Calculated properties

| Formula | Symmetry | System | Functional | Remark | Calculated VBM–CBM gap [eV] | lab value |
|---|---|---|---|---|---|---|
| UIrSn | P-62m | - | HSE12s | - | 0.0 | - |
| HfTiBi | Pnma | - | r2SCAN+SOC | - | 0.0 | - |
| Pb3SnSe4 | - | (110) film, t_film ≈ 12 Å, surface ∥ parent {100}_cubic, outermost Sn → Zn | HSE06 | - | 1.1 | - |
| (10-10)-oriented SrLa2Cu6 surface | P6/mmm | 19.1-Å-thick slab | PBEsol | - | 0.0 | - |
| In4AlP2Sb3 | Imm2 | - | OFR2 | doubtful: the gap is so narrow that the bands may be crossed or inverted | 0.1 | - |
| Mg3V2O8 | R-3m | - | HSEsol | - | 5.1 | Mg3V2O8 (Cmce): optical gap 3.85 eV (fundamental absorption boundary, optical absorption) |
| rhombohedral WS2 | - | sheet, 2-layer stack | GW (G0W0 from r2SCAN) | - | 2.2 | WS2 (R3m): band gap 2.56 eV (film, 1 layer, UPS and inverse photoemission) |
| Mg5Rh4Pt | P4/mmm | (110) surface, 6.6 Å film | PBEsol | - | 0.0 | - |
| Nb2CSSe | P3m1 | sheet, 2-layer stack | r2SCAN+rVV10 | - | 0.0 | - |
| (10-11)-oriented Cr2Pd2C surface | R-3m | 7.2-Å-thick slab | HSEsol | - | 0.0 | - |
| (001)-oriented Bi2O2S surface | Pnnm | 9.5-Å-thick slab | HSE06 | - | 1.3 | - |
| Hf2Ni4ZnIn | - | (10-10) film, ~7 Å thick | HSE06 | - | 0.0 | - |